Simulation summary

SiAsPO7 (P21) by PBE (remark: doubtful: it includes the strain energy of another functional's geometry) => ΔEf -1.7 eV/atom
Pb₆SeSTe₄ (No. 65) by PBEsol => θD from elastic constants 190.3 K
antiperovskite Fe₃ZnC by PBE => calculated VBM–CBM gap 0.0 eV
Mo2N (R-3m), (10-11) surface, 7.4 Å film by PBEsol => surface energy σ 2.6 J/m²
SrMg₂FeH₈ (No. 164), (10-10) slab, 7.8 Å film by HSE06 (remark: doubtful) => calculated VBM–CBM gap 3.9 eV
CaCdZn4Ge2 (R-3m), neutral Ge vacancy, 32-atom cell by PBE => DOS within ~0.4 eV of EF 0.337 states/eV per atom
InBNSb (No. 160), (11-20) slab, 9.0 Å film by r2SCAN => DOS within ~0.2 eV of EF 0.264 states/eV per atom
LiAg₂ (No. 164) by PBE => length of lattice vector a 2.925 Å, c-axis lattice parameter 6.858 Å, density ρ 7.277 g/cm³, average nearest-neighbour interatomic distance 2.776 Å, minimum interatomic distance 2.776 Å
In₂Ga₃PAs₄ (No. 160), (11-20) slab, 6.1 Å film by PBEsol => calculated minimum vertical band gap 0.588 eV
CsCoCl3 (P63/mmc) by PBE => largest local magnetic moment (spin contribution) 2.479 μB [observed: ordered moment 3.11 μB (for Co, extrapolated to 0 K, by neutron diffraction, on a single crystal)]
thortveitite-type cadmium pyroarsenate, (110) slab, 5.6 Å film by HSE06@PBE => calculated minimum vertical band gap 3.766 eV
γ-gallium selenide by MACE-MPA-0+D3(BJ) (machine-learned potential) => ΔEf -0.6 eV/atom [observed: GaSe (phase not stated): formation enthalpy -38 kcal/mol (298 K)]
HfZrSiGe (No. 31), (100) slab, 3.8 Å film by PET-MAD-S 1.6 (machine-learned potential) => surface energy σ 1.7 J/m²
Al₃P₂As (No. 21) by PBEsol => length of lattice vector a 5.544 Å, b-axis lattice constant 16.63 Å, c-axis lattice parameter 5.545 Å
Ti₂N₂O (No. 36), (010) slab, 9.1 Å film by PBE => electron affinity (EA) 2.8 eV
Ga₄Te₂SeS, nanosheet by HSE06 => calculated VBM–CBM gap 1.8 eV